First-principles data

PBE+D3 run on α-molybdenum disilicide (space group I4/mmm) finished: polycrystalline shear modulus G = 196 GPa, orientation-averaged Young's modulus = 455 GPa, isotropic Poisson's ratio = 0.160, elastic stiffness c11 = 422 GPa, elastic stiffness c12 = 124 GPa, elastic stiffness c13 = 96.1 GPa [experiment: shear modulus = 162.9 GPa (tetragonal, 298 K, about 95% dense, 5.966 g/cc), Young's modulus = 407 GPa (ceramic, 5% porosity), Poisson's ratio = 0.17 (298 K, approximate value), C11 = 417 GPa, C12 = 104.2 GPa, C13 = 87.5 GPa (C11b, single crystal, 0 K values)]
r²SCAN+D3 run on A15 trichromium silicide finished: cell volume per atom = 11.2 A^3/atom [experiment: volume = 11.81 Å³/atom (diffraction)]
r2SCAN meta-GGA run on NiLuSi3 (space group Cmmm) finished: cell length a = 3.886 Å, b = 20.737 Å, unit-cell parameter c = 3.885 Å
DFT-LDA run on BiAgP2Se6 (space group R-3) finished: formation energy from the elements = -0.15 eV/atom
r²SCAN-L run on K2CuGa3Se6 (space group C2/c) finished: cell length a = 11.079 Å, b = 11.111 Å, unit-cell parameter c = 20.754 Å, lattice angle β = 97.62 deg
LAK run on CaF2 (space group Fm-3m) finished: elastic stiffness c33 = 176 GPa, elastic stiffness c44 = 37.5 GPa, elastic stiffness c66 = 37.5 GPa [experiment: C44 = 33.4 GPa (fluorite, single crystal), C66 = 33.8 GPa (fluorite, single crystal)]
r²SCAN+rVV10 with independent particles and HSE06's gap, where absorption reaches 1 per μm run on tetragonal silver indium diselenide, on the r2SCAN+rVV10 structure finished: calculated optical bandgap = 1.03 eV [experiment: band gap = 1.24 eV (chalcopyrite, direct)]
AM05 run on farringtonite trimagnesium phosphate (space group P2_1/c) finished: calculated bandgap energy = 5.29 eV
MS2 run on thallous oxide (space group R-3m) finished: cell volume per atom = 22.4 A^3/atom [experiment: volume = 22.51 Å³/atom (diffraction)]
OFR2 run on W5Si3-type pentavanadium trisilicide finished: site-resolved spin magnetic moment of V = 0.00 μ_B
r²SCAN+rVV10 run on Ir3La (space group R-3m) finished: cohesive energy = 7.31 eV/atom
HSE06 with spin-orbit coupling run on α-SnSe (space group Pnma), on the r2SCAN+rVV10 structure finished: calculated bandgap energy = 1.01 eV [experiment: band gap = 0.9 eV (approximate)]
PBE+D3 run on Al2W3O12 (space group Pbcn) (remark: D3 may have made this false; the highest polar mode's) finished: TO phonon frequency at Γ = 1030 1/cm
vdW-DF-cx run on W2BiErO9 (space group Pnma) finished: cell volume per atom = 13.5 A^3/atom [experiment: volume = 13.79 Å³/atom (293 K, diffraction)]
SCAN run on molybdenum tribromide (space group Pmmn) finished: cell volume per atom = 30.6 A^3/atom [experiment: volume = 28.53 Å³/atom (diffraction)]
rev-vdW-DF2 run on Ga4Pb4GeS12 (space group P-42_1c) finished: cell length a = 12.776 Å, unit-cell parameter c = 6.093 Å [experiment: a = 12.673, c = 6.128 Å (293 K, diffraction)]
RPBE run on L12 Rh3Zr finished: cell length a = 3.981 Å [experiment: a = 3.921 Å (Cu3Au type)]
r2SCAN meta-GGA run on orthorhombic germanium monosulfide finished: static dielectric constant ε0 = 15.1 [experiment: static permittivity = 25.1 (along c)]
GGA-PBE run on Ba6SbB3S12 (space group P21/c) finished: calculated smallest valence-to-conduction band separation at the same k-point = 2.56 eV
r²SCAN0 run on magnetoplumbite-type barium ferrite finished: cell volume per atom = 10.7 A^3/atom [experiment: volume = 10.55 Å³/atom (diffraction)]
G0W0 from r²SCAN run on Er2Ba3P4S16 (space group Pbcn), on the r2SCAN structure (remark: 4f levels left out) finished: calculated smallest valence-to-conduction band separation at the same k-point = 4.17 eV
r2SCAN meta-GGA run on AlSb (space group F-43m), on the r2SCAN+D4 structure (remark: of the electrons alone, at long wavelengths) finished: n = 3.19, birefringence magnitude = 0.000 [experiment: refractive index = 3.4 (approximate)]
revPBE+D3 run on PbF2 (space group Fm-3m) finished: static dielectric constant ε0 = 32.7 [experiment: static permittivity = 29 (fluorite, single crystal, 298 K)]
r2SCAN meta-GGA run on orthorhombic barium orthosilicate (space group Pnma) finished: cohesive energy = 6.12 eV/atom
rev-vdW-DF2 run on CuAu-type IrNb finished: formation energy from the elements = -0.55 eV/atom
HSE06 hybrid DFT run on rock-salt YN (space group Fm-3m) finished: cell volume per atom = 14.6 A^3/atom [experiment: volume = 14.65 Å³/atom (diffraction)]
revTPSS run on TiP-type molybdenum monocarbide finished: cell length a = 2.986 Å, unit-cell parameter c = 10.714 Å [experiment: a = 2.932, c = 10.97 Å (γ′, hexagonal, x-ray diffraction)]
optB86b-vdW run on iron phosphorus trisulfide (space group C2/m) (remark: without LO-TO splitting) finished: highest-frequency Γ mode without LO–TO splitting = 512 1/cm [experiment: highest zone-centre phonon = 580 cm⁻¹ (at room temperature, by Raman scattering, on a single crystal)]
G0W0 from r²SCAN run on alpha-gallium trifluoride, on the r2SCAN structure finished: calculated bandgap energy = 10.17 eV [experiment: band gap = 9.8 eV]
revPBE+D3 run on Mn3B4 (space group Immm) finished: net magnetization = 0.29 μB per atom
RPBE run on IrEuGe3 (space group I4mm) finished: K0 = 85 GPa [experiment: bulk modulus = 101.4 GPa (powder, synchrotron XRD in neon)]
r²SCAN+D3 run on Zr2InC MAX phase (space group P63/mmc) finished: elastic stiffness c33 = 242 GPa, elastic stiffness c44 = 82.3 GPa, elastic stiffness c66 = 102 GPa